## TiSnS<sub>4</sub>, 2D sheet
PBEsol results
remark: doubtful: it includes the strain energy of another functional's geometry
formation enthalpy: -0.81 eV atom⁻¹

## monoclinic CoAsP (P2<sub>1</sub>)
PBE results
remark: doubtful
electron band mass: 1.18 m0

## (0001) rhombohedral ScInO<sub>3</sub> surface (R-3), slab thickness = 18.9 Å
RPBE results
remark: doubtful: it includes the strain energy of another functional's geometry
E<sub>surf</sub>: 1.12 J/m²

## trigonal PtSeTe (P3m1)
PBE+D3(BJ) results
formation enthalpy: -0.37 eV atom⁻¹

## orthorhombic HfSnO<sub>4</sub> (Cmmm)
PBE results
average volume per atom: 12.7 Å^3/atom

## (11-20) rhombohedral ordered In<sub>0.5</sub>Ga<sub>0.5</sub>P<sub>0.75</sub>As<sub>0.25</sub> surface (R3m), slab thickness = 10.2 Å
PBE+D3 results
ionisation energy: 5.14 eV

## monoclinic In<sub>5</sub>AlAs<sub>2</sub>Sb<sub>4</sub> (Pm)
r2SCAN results
formation enthalpy: -0.29 eV atom⁻¹

## PdNi<sub>3</sub>, thin (110)-oriented layer, parent-cubic {111} orientation, thickness of about 8 Å, with replacement of the outermost palladium by gold
r2SCAN results
average DOS within approximately ±0.2 eV of the Fermi level: 1.039 states/eV per atom
degree of spin polarisation around E<sub>F</sub>: -71.87 %
largest atomic spin magnetic moment: 0.910 μ_B

## monoclinic CrPt<sub>3</sub>Se<sub>8</sub> (P2/m), 2D sheet, N = 2 layers
LDA results
E<sub>vac</sub> − E<sub>F</sub>: 5.53 eV

## TaZrTe4 (P2/m)
PBE+D3(BJ) results
average DOS within approximately ±0.4 eV of the Fermi level: 0.506 states/eV per atom

## defect stannite zinc indium selenide
rSCAN results
remark: doubtful: it includes the strain energy of another functional's geometry
formation enthalpy: -0.75 eV atom⁻¹

## (001) rock-salt potassium chloride surface, slab thickness = 12.5 Å
r2SCAN results
computed E<sub>g</sub> (direct): 5.813 eV
experimental value: bulk KCl (Fm-3m): band gap = 8.4 eV (direct)

## cubic GaHg (P2<sub>1</sub>3)
PBEsol results
remark: doubtful: it includes the strain energy of another functional's geometry
formation enthalpy: 0.08 eV atom⁻¹

## Sc3Ga2AlN6 (Cm), O substituting for N (site 4 of 6), 1 in 18
PBE results
a: 11.58 Å
lattice parameter b: 3.393 Å
cell length c: 7.805 Å
mean dopant–neighbour distance over the 4 closest atoms: 2.124 Å
relative change in volume per atom: -0.692 %

## Ni2SeS (P-6m2), (11-20) surface, 5.4 Å film
RPBE results
remark: doubtful: it includes the strain energy of another functional's geometry
E<sub>surf</sub>: 0.45 J/m²

## Si2GeC (P-4m2)
LDA results
average DOS within approximately ±0.4 eV of the Fermi level: 0.161 states/eV per atom
Ge<sub>3</sub>C–Si<sub>3</sub>C mixing energy (P-4m2 endmembers as reference): -50.72 meV/atom

## monoclinic ordered BeBr<sub>0.5</sub>Cl<sub>1.5</sub> (Cm)
r2SCAN+D3(BJ) results
harmonic average of the effective mass of holes over crystal directions: 3.543 m0
BeBr<sub>2</sub>–BeCl<sub>2</sub> mixing energy (Ibam endmembers as reference): 2.464 meV/atom

## titanium diantimonide (TiSb<sub>2</sub>), thin (101)-oriented layer, ≈11 Å thick, Sb → Sn substitution at the outermost Sb sites
PBEsol results
average nearest-neighbor distance ⟨d<sub>NN</sub>⟩: 2.780 Å
out-of-plane distance between the outermost atoms: 9.194 Å
d<sub>NN</sub> between a substituted site and the rest of the film: 2.819 Å

## low quartz (silica), (0001) face, slab thickness = 11.0 Å
PBE results
CBM depth below vacuum: 4.72 eV
experimental value: SiO2 (amorphous): electron affinity = 0.9 eV (298 K)

## orthorhombic LuAgSe<sub>2</sub> (P2<sub>1</sub>2<sub>1</sub>2<sub>1</sub>)
PBEsol results
formation enthalpy: -1.14 eV atom⁻¹

## rhombohedral yttrium monochloride (YCl) (R-3m), 2D sheet, N = 2 layers
LDA results
average DOS within approximately ±0.2 eV of the Fermi level: 1.754 states/eV per atom

## Zn2SeTe (P3m1)
LDA results
electron band mass: 0.08 m0

## bcc Fe (Im-3m), (110) surface, 9.9 Å film
PBEsol results
E<sub>vac</sub> − E<sub>F</sub>: 4.96 eV
experimental value: work function = 5.12 eV ((110) face)

## Hf4P2Se3SCl2, sheet
PBE results
remark: doubtful
ionisation energy: 5.26 eV